Calculated properties

* Mo2CrMn3 intermetallic (R-3m): WC density of electronic states g(E) within roughly 0.2 eV on either side of the Fermi level 1.482 states/eV per atom
* lanthanum gallium aluminum germanide La2GaAl2Ge (P-6m2), biaxial ε_∥ = +0.5%, (0001) plane: HISS+SOC atomic volume 24.0 Å3/atom
* Al2Se5 (I4/m), +0.5% biaxial strain in the (001) plane: PBEsol lowest zone-center optical phonon frequency (negative if imaginary) 99.14 1/cm, average electronic part of the relative permittivity 10.09, direction-averaged n(0) 3.176, refractive index difference n_e − n_o -0.790
* Ag2CaSiS4 (I222): PET-MAD-S 1.6+D3(BJ) (machine-learned potential) lowest zone-center optical phonon frequency (negative if imaginary) 53.04 1/cm
* palladium platinum boride PdPt3B2 (Pm): r²SCAN density ρ 15.17 g cm⁻³, mean nearest-neighbour distance 2.136 Å, average distance from Pd to its 3 nearest neighbors 2.200 Å, average distance from Pt to its 3 nearest neighbors 2.136 Å
* Pd2In3 intermetallic (P-3m1): PET-OMat-S (machine-learned potential) (remark: without LO-TO splitting) ω_max(Γ) 169 1/cm
* Mn3Ge (I4/mmm): LDA (remark: not the ground state) magnetization M 1.05 Bohr magnetons per atom; vs lab value: saturation moment per atom = 0.23 μB (D0_22, 298 K, composition Mn3.4Ge)
* Zr3RhNi2 intermetallic (P4/mmm): r²SCAN atomic volume 16.8 Å3/atom
* ZrSnS4 (I-4): PET-OMat-S (machine-learned potential) C44 8.36 GPa, Voigt-Reuss-Hill Poisson ratio ν_VRH 0.237, polycrystalline longitudinal elastic wave velocity v_l 2.425 km/s, transverse wave speed c_T in a polycrystalline solid 1.423 km/s, elastic Debye temperature θ_D 148.3 K
* YPd4Ag intermetallic (F-43m): HISS (remark: without LO-TO splitting) ω_max(Γ) 295 1/cm
* GePTe3 (R-3): rMS-RPBEl (remark: doubtful: it includes the strain energy of another functional's geometry) enthalpy of formation 0.13 eV per atom
* cesium actinium lanthanum selenide Cs2AcLaSe4 (P2/m): HSE06 (remark: without LO-TO splitting) ω_max(Γ) 151 1/cm
* Zn3Au2CuLa3Mg3 (Imm2): AM05 (remark: doubtful: it includes the strain energy of another functional's geometry) ΔE_mix vs. F-43m MgLaCuZn and F-43m MgLaAuZn 0.877 meV atom⁻¹
* MgSrC2O6 (R-3): PBEsol bulk modulus B 88 GPa
* calcium gold arsenide CaAu2As2 (I4/mmm): HSE06 calculated band gap 0.00 eV
* Be2Cd2HgTe5 (R3m): PET-OMat-S+D3(BJ) (machine-learned potential) lowest zone-center optical phonon frequency (negative if imaginary) 10.84 1/cm
* CuAu2SbSe4 (I-42m): PBEsol enthalpy of formation 0.00 eV per atom
* HfAgCu intermetallic (I4mm): sX-LDA density of electronic states g(E) within roughly 0.2 eV on either side of the Fermi level 0.366 states/eV per atom, average electron speed at the Fermi level 4.294 10⁵ m/s
* ScYCSe (P6_3mc): PBEsol C33 231.1 GPa, C44 82.47 GPa, Voigt-Reuss-Hill Poisson ratio ν_VRH 0.226, polycrystalline longitudinal elastic wave velocity v_l 6.386 km/s, transverse wave speed c_T in a polycrystalline solid 3.798 km/s, elastic Debye temperature θ_D 480.0 K
* AuAgIn4 intermetallic (P4/mmm): HSE06 lowest zone-center optical phonon frequency (negative if imaginary) 53.35 1/cm
* potassium bismuth oxide KBiO2 (C2/c): r²SCAN lattice constant a 7.855 Å, cell parameter along the b axis 7.959 Å, length of lattice vector c 5.967 Å, density ρ 6.085 g cm⁻³, mean nearest-neighbour distance 2.241 Å, conventional unit cell angle β 125.0 °; vs lab value: a = 7.831, b = 7.909, c = 5.969 Å (single crystal, single-crystal diffraction, on the paper's own axes)
* Cu2SnBr6 (R-3), at 8 GPa: r2SCAN+D3(BJ)-ATM atomic volume 21.5 Å3/atom
* vanadium nickel carbide VNiC (P-62m): r²SCAN density of electronic states g(E) within roughly 0.2 eV on either side of the Fermi level 0.547 states/eV per atom, DOS spin polarization near E_F 33.71 %, largest atomic spin magnetic moment 0.438 Bohr magnetons
* InSc intermetallic (P4/mmm): PBEsol atomic volume 21.6 Å3/atom